DFT results

* monoclinic CdSbTe<sub>3</sub> in C2/m: optB88-vdW V/N 35.9 Å3/atom
* tetragonal MnKRbF<sub>4</sub> in I4mm: CHGNet 0.3.0+D3(BJ) (machine-learned potential) V/N 17.4 Å3/atom
* cubic LiH in Fm-3m, (001) biaxial strain, ε = -2%: MACE-MPA-0 (machine-learned potential) V/N 7.7 Å3/atom [lab value: unstrained LiH (Fm-3m): volume = 8.45 Å³/atom (diffraction)]
* rhombohedral GaCuO<sub>2</sub> in R3m, (0001) biaxial strain, ε = +1.5%: DFT (PBEsol) V/N 12.0 Å3/atom [lab value: unstrained GaCuO2 (R-3m): volume = 11.32 Å³/atom (diffraction)]
* 3R-RhCuO<sub>2</sub>: DFT (PBE) V/N 12.3 Å3/atom [lab value: volume = 11.71 Å³/atom (diffraction)]
* orthorhombic ordered PbZr<sub>0.5</sub>Ti<sub>0.5</sub>O<sub>3</sub> in Amm2: SevenNet-0 (machine-learned potential) V/N 14.4 Å3/atom
* tetragonal InSc<sub>2</sub>YN<sub>4</sub> in I4/mmm, [110] axis strained uniaxially by -2.4%: DFT (r2SCAN) V/N 12.5 Å3/atom
* orthorhombic PbPt<sub>2</sub>Si in Pmc2<sub>1</sub>: PET-MAD-S 1.6 (machine-learned potential) V/N 19.7 Å3/atom